Mn4FeZnN2 [P-6m2] by r2SCAN meta-GGA -> atomic volume 11.4 Å³/atom
monoclinic Al1 O4 Ta1 [P21/c, No. 14] by r2SCAN meta-GGA -> atomic volume 10.3 Å³/atom; vs lab value: Al1 O4 Ta1 (C2/m): volume = 11.73 Å³/atom (diffraction)
orthorhombic Ir5 Zr3 [Cmmm, No. 65] by r2SCAN meta-GGA -> atomic volume 16.7 Å³/atom
orthorhombic Sr2 Zn3 [Cmce, No. 64] by r2SCAN meta-GGA -> atomic volume 25.9 Å³/atom
tetragonal Na3 S4 V1 [P-421c, No. 114] by r2SCAN meta-GGA -> atomic volume 22.5 Å³/atom; vs lab value: volume = 22.65 Å³/atom (293 K, diffraction)
monoclinic Co1 O6 Re1 Sr2 [P21/c, No. 14] by r²SCAN+U -> atomic volume 12.4 Å³/atom; vs lab value: Co1 O6 Re1 Sr2 (I4/m): volume = 12.30 Å³/atom (diffraction)
orthorhombic Ag5 Se4 Sr1 [Immm, No. 71] by r2SCAN meta-GGA -> atomic volume 24.2 Å³/atom
trigonal Ba1 O6 Ta1 Te1 [P-31c, No. 163] by r2SCAN meta-GGA -> atomic volume 16.2 Å³/atom
orthorhombic Se3 Ta1 [Pmmn, No. 59] by r²SCAN+rVV10 -> atomic volume 22.8 Å³/atom
monoclinic ordered AgHg0.5Zn0.5F3 [P21/c, No. 14] by r2SCAN meta-GGA -> atomic volume 13.9 Å³/atom
trigonal Cl1 Fr3 H2 [P-3m1, No. 164] by r²SCAN+rVV10 -> atomic volume 36.5 Å³/atom
trigonal Bi1 Cl6 Na1 Sn1 [P-31c, No. 163] by r²SCAN+rVV10 -> atomic volume 28.3 Å³/atom
cubic Cu1 Hf1 Mg1 Pd1 [F-43m, No. 216] by r2SCAN meta-GGA -> atomic volume 16.4 Å³/atom
monoclinic C4H8ClN [P21/c, No. 14] by r²SCAN+rVV10 -> atomic volume 10.2 Å³/atom; vs lab value: volume = 10.87 Å³/atom (150 K, diffraction)
MgPt9In2 [P4/mmm] by r2SCAN meta-GGA -> atomic volume 15.8 Å³/atom
HgAsBr [P21/m] by r²SCAN+rVV10 -> atomic volume 30.0 Å³/atom
rhombohedral Ir3 Y4 [R-3m, No. 166] by r2SCAN meta-GGA -> atomic volume 22.4 Å³/atom
Y2SbAs [P63/mmc] by r²SCAN+rVV10 -> atomic volume 27.2 Å³/atom
FrNiBr3 [P63/mmc] by r²SCAN+U+rVV10 -> atomic volume 30.9 Å³/atom
orthorhombic Ge3 Ni1 Sr2 [Pmm2, No. 25] by r2SCAN meta-GGA -> atomic volume 23.6 Å³/atom
tetragonal Cd1 Cl6 Cu1 Tl2 [I4/m, No. 87] by r²SCAN+rVV10 -> atomic volume 24.8 Å³/atom
orthorhombic Cr1 H5 Na2 [Pnma, No. 62] by r2SCAN meta-GGA -> atomic volume 10.6 Å³/atom
tetragonal Ga1 Ni8 [I4/mmm, No. 139] by r2SCAN meta-GGA -> atomic volume 10.8 Å³/atom
tetragonal Ce1 O2 Pm1 Te1 [I4mm, No. 107] by r2SCAN meta-GGA -> atomic volume 21.2 Å³/atom